Task: estimate the r²SCAN result for Sn(Si)^0 (site 2 of 2) in monoclinic SnGe9Si2 (space group Cm, No. 8) (36-atom cell, chemical potentials of the pure elements).
Answer: defect formation energy 0.3 eV

Q: What does PBEsol give for a neutral Cu interstitial in Y2CS (space group R-3m) (28-atom cell, from the pure elements)?
A: The defect formation energy is 2.0 eV.

Q: What does r²SCAN give for a neutral Ga vacancy (6-fold site) in Mg2Ga3AlO8 (space group C2/m) (28-atom cell, from the pure elements)?
A: The defect formation energy is 9.5 eV.

Task: estimate the r²SCAN result for Ta(V) in tetragonal V2Pd9Al (space group P4/mmm, No. 123) (1/8 substitution).
Answer: density of states within about 0.4 eV of the Fermi level 0.696 states/eV per atom, spin polarisation near the Fermi level 39.31 %, net spin moment of the cell 8.695 μB and largest spin moment on one atom 1.669 μB

Q: What does PET-OMAD-S (machine-learned potential) give for Sb(Pb) (9-fold site) in orthorhombic Sr5Pb3F (space group Fmmm, No. 69) (1/12 substitution)?
A: The substitution energy is -1.2 eV.

Q: What does HSE06 give for the (11-20) surface of ScIn2AlN4 (space group R3m) (4.7 Å film) (remark: doubtful: the run may have ended in a false, metastable or unconverged electronic or spin state)?
A: The calculated band gap is 0.0 eV.

Task: estimate the MACE-MPA-0 (machine-learned potential) result for monoclinic MgGe2O5 (space group C2/c, No. 15).
Answer: volume 12 Å³ per atom

Task: estimate the HSE06 result for trigonal SrAu2AgZn2 (space group P-3m1, No. 164) (remark: doubtful: it includes the strain energy of another functional's geometry).
Answer: energy of formation -0.4 eV per atom

Q: What does LDA give for V(W)^0 in triclinic W2TiMoTe8 (space group P1, No. 1) (24-atom cell, chemical potentials of the pure elements) (remark: doubtful: it includes the strain energy of another functional's geometry)?
A: The defect formation energy is 2.3 eV.

Q: What does PET-MAD-S 1.6 (machine-learned potential) give for rhombohedral Ca4Ag2InGa (space group R-3m, No. 166)?
A: The bulk modulus is 46 GPa.

Task: estimate the MACE-MPA-0 (machine-learned potential) result for a neutral Si vacancy (site 2 of 2) in LaThPt4Si4 (space group C2/m) (30-atom cell, from the pure elements).
Answer: defect formation energy 1.9 eV

Q: What does HSE06 give for the hexagonal Ti6AuAs2 (10-10) surface (space group P-62m, No. 189) (18.2 Å thick layer)?
A: The calculated band gap is 0.0 eV.

Q: What does r2SCAN+SOC give for the trigonal Mg2In7 (0001) surface (space group P-31m, No. 162) (21.9 Å thick layer) (remark: doubtful: the k-mesh, or the interpolation on it, may be too coarse)?
A: The density of states within about 0.2 eV of the Fermi level is 0.332 states/eV per atom.

Task: estimate the PBEsol result for tetragonal Mn2FeGaN (space group P4/mmm, No. 123).
Answer: lattice constant a 3.710 Å and lattice constant c 3.714 Å

Task: estimate the SG4 result for orthorhombic Pt2GeBi (space group Pbcm, No. 57).
Answer: density of states within about 0.4 eV of the Fermi level 0.456 states/eV per atom

Task: estimate the r²SCAN result for the monoclinic Zn2SiF8 (010) surface (space group C2/m, No. 12) (9.7 Å thick layer).
Answer: electron affinity 4.4 eV

Task: estimate the LDA result for a two-dimensional structure of monoclinic Zr3S2Se4 (space group C2/m, No. 12) (1 ML).
Answer: electron affinity 5.4 eV

Q: What does PBEsol give for the tetragonal MoCoNi2Si5 (100) surface (space group I-4m2, No. 119) (5.6 Å thick layer)?
A: The density of states within about 0.2 eV of the Fermi level is 0.702 states/eV per atom.

Task: estimate the MS-PBEl result for Hf2Nb16C15 (space group P1) (far pair).
Answer: density of states within about 0.4 eV of the Fermi level 0.303 states/eV per atom

Q: What does HSE06 give for rhombohedral Be2Zn3S3Se2 (space group R3m, No. 160)?
A: The calculated widest gap near the Fermi level is 3.172 eV and the calculated gap between filled and empty levels is 3.172 eV.

Task: estimate the HISS+SOC result for the monoclinic Cu2CdGeS3Te (010) surface (space group Cm, No. 8) (15.8 Å thick layer).
Answer: electron affinity 4.1 eV

As measured, PuZn2 (Fd-3m) has a volume of 19.47 Å³/atom (diffraction).
Task: estimate the PET-OMat-S (machine-learned potential) result for cubic PuZn2 (space group Fd-3m, No. 227).
Answer: volume 19 Å³ per atom

Q: What does r2SCAN+SOC give for the tetragonal Rh3Si (101) surface (space group I4/mcm, No. 140) (10.8 Å thick layer)?
A: The surface energy is 2.1 J/m².

Q: What does PBEsol give for In substituting for Sn (next to 3 Si and 1 Sn) in Sn3GeSi12 (space group Cm) (1 in 9) (remark: doubtful: the average over energy may be far from the value at the Fermi level itself, and can even change the other way)?
A: The density of states within about 0.4 eV of the Fermi level is 0.113 states/eV per atom.

Q: What does MACE-MPA-0 (machine-learned potential) give for orthorhombic Sr2Ag3Au3Ga8 (space group Immm, No. 71)?
A: The energy of formation is -0.3 eV per atom.

Q: What does LDA give for V(Tl)^0 (site 2 of 3) in triclinic Tl2CN2 (space group P-1, No. 2) (30-atom cell, chemical potentials of the pure elements) (remark: doubtful: it includes the strain energy of another functional's geometry)?
A: The defect formation energy is 1.6 eV.

Task: estimate the HSE06 result for tetragonal Ba3LaAg4 (space group P4/mmm, No. 123).
Answer: calculated band gap 0.0 eV

Task: estimate the r²SCAN result for Nb(Zr)^0 in monoclinic ZrTiNbN3 (space group C2/c, No. 15) (supercell of 36 atoms).
Answer: mean outward shift of the defect site's first shell of neighbours -0.004 Å and largest shift of a host atom 0.067 Å

Task: estimate the HLE16 result for the (010) surface of Al2AsSb (space group Pmc21) (14.4 Å film).
Answer: electron affinity 4.8 eV

Q: What does r2SCAN+SOC give for Zr2Ni3CuGa2 (space group P3m1)?
A: The density of states within about 0.4 eV of the Fermi level is 0.523 states/eV per atom.

Q: What does r²SCAN give for the rhombohedral BaThSb2 (11-20) surface (space group R-3m, No. 166) (9.2 Å thick layer)?
A: The calculated smallest direct gap is 0.772 eV.

Q: What does HSE06+D3 give for a two-dimensional structure of rhombohedral Nb2W2O11 (space group R-3m, No. 166) (1 ML)?
A: The mean distance to the nearest neighbour is 1.808 Å, the height between the outermost atoms is 9.147 Å and the lattice constant a is 5.657 Å.